{"formula": "Fe2CrVO6", "sg": "R3", "xc": "r2SCAN+U", "largest site-resolved magnetic moment [μ_B]": 3.91, "spontaneous magnetization [T]": 0.00, "E(lowest non-FM order) − E(FM) [meV per magnetic atom]": -126}
{"formula": "ordered Cd0.5Zn0.5SiP2", "sg": "I-4", "xc": "r2SCANh", "net spin moment [μ_B/atom]": 0.00}
{"formula": "ZnSi2PN5", "sg": "Cm", "case": "(110) surface", "xc": "DFT (r2SCAN)", "surface energy γ [J/m2]": 2.01}
{"formula": "iron germanium sulfide", "sg": "P-42m", "xc": "DFT (r2SCAN)", "largest site-resolved magnetic moment [μ_B]": 3.13, "spontaneous magnetization [T]": 0.00, "E(lowest non-FM order) − E(FM) [meV per magnetic atom]": -211, "expt.": "Fe2GeS4 (phase not stated): ordered moment = 3.98 μB (for Fe, 4.2 K, Fe I site)"}
{"formula": "ErNbRu2", "sg": "Fm-3m", "xc": "DFT (r2SCAN)", "shear elastic modulus [GPa]": 76, "elastic modulus [GPa]": 201}
{"formula": "ReTcB4", "sg": "Pmmn", "case": "spin-orbit: if heavy", "xc": "the Boltzmann equation for a metal (r2SCAN, scaled by Ziman's formula, with PBEsol's spin-orbit correction)", "resistivity due to phonon scattering at 77 K, calculated with Ziman's formula [μΩ cm]": 0.47}
{"formula": "CuIn2AsTe2", "sg": "I-4m2", "xc": "hybrid DFT (HSE06)", "calculated minimum direct energy gap [eV]": 0.63}
{"formula": "ZnSc9N10", "sg": "R3m", "case": "(0001) surface", "xc": "DFT (r2SCAN)", "surface energy γ [J/m2]": 2.09}
{"formula": "pyrite-type MgTe2", "sg": "Pa-3", "case": "(201) surface", "xc": "DFT (r2SCAN)", "surface energy γ [J/m2]": 0.42}
{"formula": "strontium lanthanum aluminum oxide (Sr6La2Al4O15)", "sg": "Cc", "case": "(010) surface", "xc": "DFT (r2SCAN)", "ionization potential (IP) [eV]": 2.81}
{"formula": "sodium niobium oxide (NaNbO2)", "sg": "P63/mmc", "case": "temperature: 300", "xc": "DFT (r2SCAN)", "phonon thermal conductivity along the c axis at 300 K from r2SCAN Boltzmann transport calculations [W/m-K]": 8.80}
{"formula": "Cu3PSe3S", "sg": "Cm", "xc": "DFT (r2SCAN)", "theoretical density [g/cm^3]": 5.21, "energy relative to competing phases [meV per atom]": 11, "cohesive energy Ec [eV per atom]": 3.44}
{"formula": "pyrite iridium oxide", "case": "(111) surface", "xc": "DFT (r2SCAN)", "workfunction [eV]": 5.98}
{"formula": "magnesium manganese nickel germanide (MgMnNi4Ge2)", "sg": "Fd-3m", "xc": "r2SCAN, Reuss's bound at 300 K", "r2SCAN Reuss-averaged bulk modulus at 300 K [GPa]": 142.1}
{"formula": "strontium gallate", "sg": "P21", "xc": "DFT (r2SCAN)", "B0 [GPa]": 73}
{"formula": "praseodymium neodymium telluride (PrNdTe2)", "sg": "P63mc", "xc": "r2SCAN+rVV10", "theoretical density [g/cm^3]": 6.94, "energy relative to competing phases [meV per atom]": -11, "electronic density of states at the Fermi level N(EF) [per eV per atom]": 0.41}
{"formula": "Cu3BS4", "sg": "I-42m", "case": "spin-orbit: if heavy", "xc": "DFT (r2SCAN)", "r2SCAN square-wire resistivity ρ (w = 8 nm, T = 300 K, any SOC correction included) [μΩ cm]": 50.2}
{"formula": "BiO2F", "sg": "P4/mmm", "xc": "DFT (r2SCAN)", "theoretical density [g/cm^3]": 6.00, "energy relative to competing phases [meV per atom]": 489, "cohesive energy Ec [eV per atom]": 3.19, "electronic density of states at the Fermi level N(EF) [per eV per atom]": 0.22}
{"formula": "thulium niobium oxide (TmNb3O6)", "sg": "P6322", "xc": "DFT (r2SCAN)", "volume per atom [Å³/atom]": 12.5}
{"formula": "Al6Sb4Te3", "sg": "R3", "xc": "hybrid DFT (HSE06)", "calculated minimum direct energy gap [eV]": 2.10}
{"formula": "FeSnO3F", "sg": "Amm2", "xc": "r2SCAN+U", "largest site-resolved magnetic moment [μ_B]": 3.91, "spontaneous magnetization [T]": 0.00, "E(lowest non-FM order) − E(FM) [meV per magnetic atom]": -85}
{"formula": "Cs2Ba2Mg7Ga4F24", "sg": "Fd-3m", "case": "(110) surface", "xc": "DFT (r2SCAN)", "surface energy γ [J/m2]": 0.47}
{"formula": "GaGeAs", "sg": "P3m1", "xc": "r2SCAN+rVV10", "theoretical density [g/cm^3]": 5.32, "energy relative to competing phases [meV per atom]": 19, "cohesive energy Ec [eV per atom]": 3.66}
{"formula": "In3Al2BiSb4", "sg": "R3m", "xc": "r2SCAN+rVV10", "B0 [GPa]": 48}
{"formula": "aluminum chromium telluride (AlCr2Te4)", "sg": "Fd-3m", "xc": "DFT (r2SCAN)", "shear elastic modulus [GPa]": 22, "elastic modulus [GPa]": 58}
{"formula": "hafnium niobium sulfide (HfNb3S8)", "sg": "P2/m", "case": "(001) surface", "xc": "r2SCAN+rVV10", "workfunction [eV]": 5.72}
{"formula": "AgInTe2", "sg": "I-42d", "case": "temperature: 300", "xc": "Boltzmann equation in r2SCAN", "average κL at 300 K (BTE, r2SCAN) [W/m-K]": 1.90, "minimum principal component of κph(300 K) from the BTE at the r²SCAN level [W/m-K]": 1.83, "ratio of maximum to minimum directional lattice thermal conductivity at 300 K from the Boltzmann transport equation with the r2SCAN functional": 1.12, "mode-averaged phonon linewidth normalized by frequency at 300 K with the r2SCAN meta-GGA [%]": 5.2, "relative coherence contribution to the lattice thermal conductivity at 300 K (BTE, r2SCAN) [%]": 4.50, "expt.": "thermal conductivity = 0.8 W/(m K) (chalcopyrite, polycrystal, total thermal conductivity)"}
{"formula": "lutetium monotelluride", "sg": "P-6m2", "xc": "r2SCAN+rVV10, from the Fermi surface", "⟨ħω_p⟩ [eV]": 2.96}
{"formula": "indium molybdenum oxide (InMoO4)", "sg": "Cmmm", "xc": "r2SCAN+U", "remark": "the magnetic order is undecided", "largest site-resolved magnetic moment [μ_B]": 0.56, "spontaneous magnetization [T]": 0.16, "E(lowest non-FM order) − E(FM) [meV per magnetic atom]": 0.0}
{"formula": "A15 Mo3Si", "sg": "Pm-3n", "xc": "DFT (r2SCAN)", "calculated band gap [eV]": 0.00, "expt.": "band gap = 0 eV (a metal, no gap)"}
{"formula": "hafnium beryllium carbide (Hf3Be4C5)", "sg": "R-3m", "xc": "phonons alone in r2SCAN, at 300 K", "electron MFP at 300 K from r²SCAN [nm]": 24.0}
{"formula": "CsInTe2", "sg": "I-4m2", "case": "carriers: both", "xc": "HSE06 with spin-orbit coupling where it matters, over all directions", "electron band mass [mₑ]": 0.19}